DFT results

formula & symmetry & functional & bulk elastic modulus [GPa] & observed \\
\hline
cubic Ga2Pd & Fm-3m, no. 225 & DFT (r2SCAN) & 111 & - \\
pyrochlore Zr2Sm2O7 & - & DFT (r2SCAN) & 178 & bulk modulus = 173 GPa (ultrasonic pulse-echo) \\